## CNb2 in P-3m1, at 3 GPa
DFT (PBEsol) results
remark: doubtful
intrinsic resistivity at 300 K: 33.8 uOhm cm
measured: CNb2 (hcp, P63/mmc) at ambient pressure: resistivity 65 μΩ cm (298 K)

## hexagonal close-packed Lu, +2% axial strain along [0001] at fixed cross-section
DFT (r2SCAN) results
intrinsic resistivity at 300 K: 59.0 uOhm cm
measured: unstrained Lu (P63/mmc): resistivity 59 μΩ cm (298 K)

## MoP3TaV in P-6
DFT (PBEsol) results
intrinsic resistivity at 300 K: 20.1 uOhm cm

## rock salt CNb
DFT (PBEsol) results
intrinsic resistivity at 300 K: 17.9 uOhm cm
measured: resistivity 35 μΩ cm (295 K, handbook value)

## MoP in P-6m2, at 4 GPa
DFT (r2SCAN) results
intrinsic resistivity at 300 K: 10.5 uOhm cm

## Cu, +1% uniaxial deformation along [111]
DFT (r2SCAN) results
intrinsic resistivity at 300 K: 1.7 uOhm cm
measured: unstrained Cu (Fm-3m): resistivity 1.673 μΩ cm (DC)

## α-Zr in P63/mmc, at 2 GPa
DFT (PBEsol) results
intrinsic resistivity at 300 K: 49.2 uOhm cm
measured: Zr (P63/mmc) at ambient pressure: resistivity 41 μΩ cm (293 K, soft)

## SiTa2 in I4/mcm, +1% biaxial strain parallel to (110)
DFT (PBEsol) results
intrinsic resistivity at 300 K: 38.3 uOhm cm
measured: unstrained SiTa2 (I4/mcm): resistivity 124 μΩ cm (293 K)

## B2 CuSc
DFT (PBEsol) results
intrinsic resistivity at 300 K: 21.6 uOhm cm

## AlCMoW in P3m1, lattice parameters set to WMoCSi values
DFT (PBEsol) results
intrinsic resistivity at 300 K: 28.4 uOhm cm

## Al in Fm-3m, +1.6% biaxial strain in the (111) plane, other dimensions held
DFT (PBEsol) results
intrinsic resistivity at 300 K: 2.6 uOhm cm
measured: unstrained Al (Fm-3m): resistivity 2.82 μΩ cm (bulk)

## alpha-Hf, +2% biaxial strain parallel to (0001)
DFT (PBEsol) results
intrinsic resistivity at 300 K: 31.4 uOhm cm
measured: unstrained Hf (hcp, P63/mmc): resistivity 33.7 μΩ cm (298 K, commercially pure, 0.2-3% Zr)

## L12 InPt3 in Pm-3m, (001) plane strained biaxially by -1.5%, remaining dimensions unchanged
DFT (PBEsol) results
intrinsic resistivity at 300 K: 17.3 uOhm cm

## hexagonal B2Mg, (11-20) plane strained biaxially by -2.4%, remaining dimensions unchanged
DFT (PBEsol) results
intrinsic resistivity at 300 K: 4.8 uOhm cm
measured: unstrained B2Mg (P6/mmm): resistivity 16 μΩ cm (single crystal, 270 K, approximate)

## Mo2NbW in Fm-3m
DFT (PBEsol) results
remark: doubtful
intrinsic resistivity at 300 K: 5.0 uOhm cm

## alpha-Ta, at 1.5 GPa
DFT (PBEsol) results
intrinsic resistivity at 300 K: 12.1 uOhm cm
measured: Ta (Im-3m) at ambient pressure: resistivity 12.6 μΩ cm (273 K)

## β′-CuZn, at 4 GPa
DFT (PBEsol) results
intrinsic resistivity at 300 K: 3.9 uOhm cm
measured: CuZn (Pm-3m) at ambient pressure: resistivity 6 μΩ cm (298 K)

## sudburyite (PdSb) in P63/mmc, (0001) plane strained biaxially by +3%, remaining dimensions unchanged
DFT (PBEsol) results
intrinsic resistivity at 300 K: 17.5 uOhm cm

## cubic Laves phase Zn2Zr
DFT (r2SCAN) results
remark: doubtful
intrinsic resistivity at 300 K: 89.1 uOhm cm

## Na2F in P-3m1
DFT (r2SCAN) results
intrinsic resistivity at 300 K: 5.0 uOhm cm

## CuPt2 in P-3m1, lattice parameters set to Al2Cu values
DFT (r2SCAN) results
intrinsic resistivity at 300 K: 9.4 uOhm cm

## Sm-type Li
DFT (r2SCAN) results
intrinsic resistivity at 300 K: 9.2 uOhm cm
measured: Li (Im-3m): resistivity 8.55 μΩ cm (273 K, conductivity)

## fluorite-type CoSi2 in Fm-3m, +2% axial strain along [110] at fixed cross-section
DFT (r2SCAN) results
intrinsic resistivity at 300 K: 9.7 uOhm cm
measured: unstrained CoSi2 (Fm-3m): resistivity 15 μΩ cm (single crystal, 298 K, high residual resistivity from defects)

## WVN in R3m
DFT (r2SCAN) results
intrinsic resistivity at 300 K: 43.5 uOhm cm

## NiAs-type PtSn in P63/mmc, -3.6% biaxial strain in the (0001) plane
DFT (PBEsol) results
intrinsic resistivity at 300 K: 10.6 uOhm cm

## α-Ti in P63/mmc, -1.6% biaxial strain parallel to (0001)
DFT (PBEsol) results
intrinsic resistivity at 300 K: 44.9 uOhm cm
measured: unstrained Ti (P63/mmc): resistivity 42 μΩ cm (bulk)

## L11 PtCu in R-3m
DFT (PBEsol) results
intrinsic resistivity at 300 K: 3.2 uOhm cm

## AlB2-type TaB2 in P6/mmm, -3.6% uniaxial strain along [11-20], other dimensions held
DFT (PBEsol) results
intrinsic resistivity at 300 K: 8.1 uOhm cm
measured: unstrained TaB2 (P6/mmm): resistivity 32.5 μΩ cm (300 K)

## delta′-NbN in P63/mmc
DFT (PBEsol) results
intrinsic resistivity at 300 K: 14.8 uOhm cm
measured: NbN (phase not stated): resistivity 60 μΩ cm (300 K, prepared by powder nitridation)

## N2TaW in Imm2
DFT (PBEsol) results
intrinsic resistivity at 300 K: 20.7 uOhm cm

## body-centered cubic Rb, +0.8% biaxial strain parallel to (001)
DFT (PBEsol) results
remark: doubtful: the k-mesh, or the interpolation on it, may be too coarse
intrinsic resistivity at 300 K: 13.9 uOhm cm
measured: unstrained Rb (Im-3m): resistivity 12.5 μΩ cm (DC)

## Ag in Fm-3m, -0.75% biaxial strain in the (001) plane
DFT (r2SCAN) results
remark: doubtful: the k-mesh, or the interpolation on it, may be too coarse
intrinsic resistivity at 300 K: 1.8 uOhm cm
measured: unstrained Ag (Fm-3m): resistivity 1.6 μΩ cm (300 K)